Computed values

Crystal & Symmetry & Case & measured & Method & Remark & Result \\
\hline
GaAl$_5$SbAs$_5$ & #156 & under biaxial strain of -1.5% in the (0001) plane & - & HSE06 & - & a-axis lattice constant 4.003 Å; c 20.23 Å; crystal density 4.147 g cm⁻³; mean nearest-neighbour distance 2.464 Å; minimum first-shell coordination distance d$_{min}$ of Ga 2.459 Å; maximum first-shell Ga–neighbour separation r$_{max}$ 2.467 Å \\
CuAlS2 & P3m1 & - & CuAlS2 (I-42d): volume 18.38 Å³/atom (diffraction) & PBEsol & - & V/N 18 Å³ per atom \\
ScPdP & #216 & - & - & r2SCAN0 & - & calculated energy gap 1.6 eV \\
Ca3SiO5 & P-43m & - & - & PBEsol & - & static relative permittivity 11 \\
PtSeTe & P-3m1 & - & - & HSE06 & - & near-Fermi-level density of states (DOS, window half-width ≈ 0.2 eV) 0.338 states/eV per atom \\
Ca2Ta2O7 & Fd-3m & at 2.5 GPa & - & r2SCANh & - & calculated energy gap 3.6 eV \\
LiYPdSn & #216 & - & - & r2SCAN & - & average electron effective mass 0.53 m_0 \\
LaAgMo$_2$O$_8$ & #82 & under biaxial strain of +3% in the (001) plane & - & r2SCAN & - & a-axis lattice constant 5.533 Å; c 11.27 Å; crystal density 5.456 g cm⁻³; mean nearest-neighbour distance 1.898 Å; minimum first-shell coordination distance d$_{min}$ of O 1.777 Å; maximum first-shell O–neighbour separation r$_{max}$ 1.782 Å \\
PbSi$_2$CGe$_2$ & #156 & - & - & WC & - & ΔE$_f$ 0.4 eV/atom \\
Mg$_2$Cd$_2$SSe$_3$ & #156 & - & - & PBEsol & doubtful & ⟨ε$_∞$⟩ 5.742; orientationally averaged refractive index in the long-wavelength limit 2.396 \\
GaAl2PAs2 & I-4m2 & +3.6% biaxial strain in the (001) plane & - & HSE06 & - & calculated minimum direct band gap 1.702 eV \\
Ti$_6$ZnAl & #200 & - & - & PBEsol & - & bulk modulus B 120 GPa \\
Ga$_2$AlAs$_2$Sb$_5$ & #160 & - & - & r2SCAN+rVV10 & - & calculated energy gap 0.0 eV \\
Li2PbGeSe2S2 & Fmm2 & - & - & WC & - & maximum phonon frequency at Γ (simulation cell) 377.8 cm^-1; energy relative to the composition-weighted average of Li$_2$PbGeSe$_4$ and Li$_2$PbGeS$_4$ in their I$\bar{4}$2m forms 1.657 meV per atom \\
Zr$_2$Se & #164 & - & Zr2Se (Pnnm): volume 19.98 Å³/atom (diffraction) & SevenNet-l3i5 (machine-learned potential) & - & V/N 22 Å³ per atom \\
TaIrRuAl & R3m & - & - & HSE06 & - & ΔE$_f$ -0.8 eV/atom \\
CdHgZn$_3$S$_5$ & #160 & - & - & r2SCAN+D3(BJ)-ATM+SOC & - & V/N 22 Å³ per atom \\
CaRh2GaSi & I4mm & - & - & HSE06 & - & c$_{33}$ 158.0 GPa; c$_{44}$ 54.54 GPa; VRH Poisson's ratio 0.274; longitudinal wave velocity of the polycrystalline aggregate 5.413 km/s; shear sound speed (polycrystalline) 3.018 km/s; Debye characteristic temperature from elastic data 386.5 K \\
Li$_3$TaSe$_2$Te$_2$ & #35 & - & - & LAK & - & calculated energy gap 2.4 eV \\
AuInPd$_2$ & #123 & - & - & r2SCAN & - & near-Fermi-level density of states (DOS, window half-width ≈ 0.2 eV) 0.280 states/eV per atom; direction-averaged Drude plasma frequency 6.181 eV; basal-plane Drude plasma energy ħω_p 6.693 eV; intraband plasma energy for polarisation parallel to the c axis 5.000 eV; ρ × λ (directional average) 12.52 10⁻¹⁶ Ω m²; basal-plane resistivity scaling figure of merit (ρ$_{0λ}$) 10.67 10⁻¹⁶ Ω m² \\
D022 VPd$_3$ & #139 & under biaxial strain of -1% in the (001) plane & unstrained VPd3 (I4/mmm): volume 14.34 Å³/atom (diffraction) & HSE06 & doubtful: the run may have ended in a false, metastable or unconverged electronic or spin state & V/N 14 Å³ per atom \\
BiCuSeO & #129 & - & - & r2SCAN & - & V/N 17 Å³ per atom \\
NaAgC$_2$N$_2$ & #166 & - & - & DD-PBE0 & - & calculated energy gap 5.0 eV \\
Ni2B & I4/mcm & +2% biaxial strain in the (001) plane & unstrained Ni2B (I4/mcm): band gap 0 eV (metallic, no gap) & HSE06 & - & calculated energy gap 0.0 eV \\
cubic antiperovskite Rb$_3$AuO & - & - & - & SevenNet-0 (machine-learned potential) & - & ΔE$_f$ -0.7 eV/atom \\
AgCu$_6$In & #187 & - & - & r2SCAN+D3(BJ) & - & V/N 13 Å³ per atom \\
GeSi$_2$ & #119 & under biaxial strain of -2% in the (001) plane & - & M11 & - & calculated minimum direct band gap 5.439 eV \\
YTeH & #187 & -2.4% uniaxial deformation along [0001] & - & PBEsol & - & V/N 18 Å³ per atom \\
CsCdSb & #194 & - & - & rSCAN & - & direction-averaged hole mass m$_h$ (harmonic mean) 0.060 m_0 \\
ScFeO$_3$ & #38 & - & - & PBEsol & not the ground state & crystal density 4.004 g cm⁻³; mean nearest-neighbour distance 1.933 Å; a-axis lattice constant 3.263 Å; unit-cell parameter b 3.891 Å; c 9.723 Å; average distance from the Sc site to its 6 nearest neighbors 2.105 Å \\
LuGa$_2$N$_3$ & #44 & - & - & SevenNet-0+D3(BJ) (machine-learned potential) & - & wavenumber of the lowest-lying optical phonon at the Brillouin zone centre (negative if imaginary) 109.2 cm^-1 \\
SrRu$_2$As$_2$ & #139 & - & - & SCAN & doubtful: it includes the strain energy of another functional's geometry & ΔE$_f$ -0.8 eV/atom \\